Computed values

When Ca2MgSi2O7 (P-421m) is measured, the optical gap is 7.0 eV (roughly, between 10 K and room temperature, from the excitation spectra of Eu²⁺).
Task: estimate the GGA-PBEsol result for tetragonal dicalcium magnesium disilicate (Ca2MgSi2O7) (space group P-421m, no. 113).
Answer: calculated band gap 4.46 eV

Task: estimate the r²SCAN result for rhombohedral Bi3In3ZrTe8 (bismuth indium zirconium telluride) (space group R-3m, no. 166) (remark: doubtful: the gap is so narrow that the bands may be inverted).
Answer: directionally averaged hole effective mass (harmonic mean) 0.160 m0

Task: estimate the RPA@PBEsol result for tetragonal BeNi2Si (beryllium nickel silicide) (space group P4/mmm, no. 123) (remark: doubtful: it includes the strain energy of another functional's geometry).
Answer: enthalpy of formation -0.37 eV per atom

Task: estimate the rMS-RPBEl result for Y2As (space group P4/nmm).
Answer: density of states within about 0.2 eV of the Fermi energy 0.694 states/eV per atom

Task: estimate the HSE result for monoclinic GaIn3PAs3 (space group Cm, no. 8) (+2% biaxial strain in the (001) plane).
Answer: calculated minimum direct band gap 0.400 eV

Q: What does r2SCAN+rVV10 give for Cu2Se3 (space group Cmcm) (+2.4% biaxial strain in the (010) plane)?
A: The volume is 21.7 A^3/atom.

Task: estimate the PET-OMat-S (machine-learned potential) result for hexagonal Zn-Ni compound ZnNi5 (space group P-62m, no. 189).
Answer: Debye temperature ΘD from the average sound velocity 418.7 K

Q: What does DFT-LDA give for tetragonal SrAg2F8 (strontium silver fluoride) (space group I422, no. 97)?
A: The calculated band gap is 1.71 eV.

Task: estimate the HSE result for monoclinic Cd6STe5 (space group C2/m, no. 12).
Answer: calculated band gap 0.00 eV

Q: What does GGA-PBEsol give for cubic PbMoF6 (lead molybdenum fluoride) (space group Fm-3m, no. 225)?
A: The enthalpy of formation is -2.39 eV per atom.

Task: estimate the SevenNet-0 (machine-learned potential) result for tetragonal Sr6CTeCl6 (space group P4/mmm, no. 123).
Answer: C44 10.78 GPa, Poisson's ratio νH in the Hill approximation 0.293, polycrystalline longitudinal elastic wave velocity vl 4.315 km s⁻¹, isotropic aggregate VS 2.334 km s⁻¹ and Debye temperature ΘD from the average sound velocity 245.3 K

Task: estimate the HSE06+D3(BJ) result for triclinic C10H24Cu2N4O8 (space group P-1, no. 2) (at 4 GPa) (remark: not the ground state).
Answer: maximum spin magnetic moment on a single atom 0.689 μ_B

Measurements on unstrained AgGaO2 (Pna21) find a volume of 13.59 Å³/atom (293 K, diffraction).
Task: estimate the PET-OMat-S (machine-learned potential) result for AgGaO2 (space group Pna21) (+1% biaxial strain in the (100) plane).
Answer: volume 14.3 A^3/atom

Task: estimate the HSE result for cubic Ir-Ti compound IrTi7 (space group Fm-3m, no. 225) (remark: doubtful: it includes the strain energy of another functional's geometry).
Answer: enthalpy of formation -0.10 eV per atom

Task: estimate the GGA-PBEsol result for tetragonal W-Co compound W8Co (space group I4/mmm, no. 139) (on the lattice of V8Co).
Answer: density of states within about 0.2 eV of the Fermi energy 0.812 states/eV per atom, spin polarization ratio near the Fermi energy -7.81 % and maximum spin magnetic moment on a single atom 0.609 μ_B

Task: estimate the r²SCAN result for tetragonal Zr-W compound Zr3W2 (space group I4/mmm, no. 139) (on the lattice of Ta3W2).
Answer: K0 215 GPa

Measurements on C2F6Hg2O6S2 (P-1) at ambient pressure find a volume of 15.53 Å³/atom (diffraction).
Task: estimate the rVV10 result for triclinic C2F6Hg2O6S2 (space group P-1, no. 2) (at 6 GPa) (remark: doubtful: the cell isn't fully relaxed).
Answer: volume 12.1 A^3/atom

Q: What does GGA-PBEsol give for tetragonal Fe-Sn compound FeSn4 (space group P4/mcc, no. 124)?
A: The lowest Γ-point phonon frequency excluding acoustic modes (imaginary reported as negative) is 42.17 cm⁻¹.

When SrB6 (Pm-3m) is measured, the Debye temperature is 889 K.
Q: What does PET-OMat-S (machine-learned potential) give for cubic strontium boride (SrB6) (space group Pm-3m, no. 221)?
A: The polycrystalline longitudinal elastic wave velocity vl is 9.388 km s⁻¹, the isotropic aggregate VS is 5.786 km s⁻¹ and the Debye temperature ΘD from the average sound velocity is 866.6 K.

In experiments on C6H4S4 (P21/c), a = 7.352, b = 4.018, c = 13.901 Å (single crystal, 290 K, single-crystal X-ray diffraction, on the paper's own axes).
Q: What does r2SCAN+D3(BJ) give for α-tetrathiafulvalene (C6H4S4) (space group P21/c, no. 14) (at 1.5 GPa)?
A: The lattice constant a is 7.108 angstrom, the unit-cell edge length b is 3.739 angstrom, the c lattice constant is 13.31 angstrom, the mass per unit volume is 1.954 g/cc, the average nearest-neighbor distance is 1.305 angstrom and the d_min(C–first shell) is 1.079 angstrom.

Q: What does r2SCAN+rVV10 give for monoclinic C5FeO5 (space group C2/c, no. 15) (at 6 GPa)?
A: The calculated band gap is 3.63 eV.

Q: What does r²SCAN give for HoKSe2 (space group R-3m)?
A: The enthalpy of formation is -2.09 eV per atom.

Task: estimate the PET-MAD-S 1.6 (machine-learned potential) result for monoclinic LaNa2SbSe4 (space group P2/m, no. 10).
Answer: enthalpy of formation -1.37 eV per atom

Task: estimate the PET-OMAD-S (machine-learned potential) result for monoclinic Zr4NiPt3Ge4 (zirconium nickel platinum germanide) (space group Pm, no. 6) (-3% uniaxial strain along [010]).
Answer: volume 16.3 A^3/atom